1. δ-niobium mononitride: DFT-PBE electronic density of states near the Fermi level (within about 0.2 eV) 0.455 states/eV per atom, Fermi-surface average of v_F 8.644 10⁵ m/s
2. NiPdW2 (Pmmm, No. 47): DFT-PBEsol electronic density of states near the Fermi level (within about 0.2 eV) 0.949 states/eV per atom, Fermi-surface average of v_F 3.413 10⁵ m/s
3. GeSi2O6 (C2, No. 5), +1.6% [001] uniaxial strain, lateral dimensions fixed: DFT-PBEsol theoretical minimum direct energy gap 4.637 eV
4. zincblende gallium bismuthide, +1% strain applied along the [110] axis: DFT-PBEsol electronic density of states near the Fermi level (within about 0.2 eV) 0.099 states/eV per atom, strain energy 0.461 meV atom⁻¹, σ (uniaxial, tension positive) 0.531 GPa
5. Zr3Ta3Al2C4 (P3m1), on the lattice of Ti3Ta3Al2C4: DFT-PBEsol theoretical energy gap 0.00 eV
6. Cu5Co3Ru2 (P-6m2, No. 187), under biaxial strain of -1% in the (10-10) plane: DFT-PBE electronic density of states near the Fermi level (within about 0.2 eV) 0.825 states/eV per atom, electron spin polarization in an energy window around E_F -14.68 %, highest spin moment of any atom 1.394 Bohr magnetons, strain energy 2.813 meV atom⁻¹, mean in-plane stress σ_∥ (positive = tensile) -3.190 GPa
7. NbInCS (R3m, No. 160): optB88-vdW (remark: doubtful: it includes the strain energy of another functional's geometry) E_form -0.32 eV atom⁻¹
8. InGaO3 (C2/m, No. 12), at 4 gigapascals: PET-OMAD-S (machine-learned potential) volume per atom 11.3 Å³/atom [measured: InGaO3 (P63/mmc) at ambient pressure: volume = 11.42 Å³/atom (diffraction)]